Formula  Space group  System  observed  Theory  Calculated energy band gap [eV]
arsenopyrite-type IrN₂  -  +0.5% uniaxial strain along [010]  -  HSE06  1.09
L21 Co₂MnGe  -  +1.6% biaxial strain in the (001) plane, other dimensions held  unstrained Co2MnGe (L21 Heusler, Fm-3m): band gap 0 eV (metallic, no gap)  r²SCAN  0.00
TeSO4  C2/c  at 2 GPa  -  r2SCAN+D3(BJ)  2.73
Pt5NiP  P4/mmm  -  -  PBEsol  0.00
Eu2Co3RuSi4  C222  +2% uniaxial strain along [010]  -  r²SCAN  0.00
ZrS  P4/nmm  -  ZrS (NaCl type, Fm-3m): band gap 0 eV (a metal, no gap)  r²SCAN  0.00
monoclinic ZrNbSe₂Te₂  No. 8  -  -  r2SCAN+D3(BJ)  0.00
monoclinic ordered Mn₈Sn₀.₅Ge₀.₅  No. 12  +2.4% uniaxial strain along [010]  -  HSE06  0.00
orthorhombic ZnMnF₄  No. 18  -  -  HSE06  3.89
NbSnPtS6  P3m1  +3.38% shear strain between [1-100] and [11-20]  -  LDA  0.00
cubic Rn  No. 225  -  -  PBE0-1/3  7.35
cubic Ir₂Si  No. 225  -  -  HSE06  0.00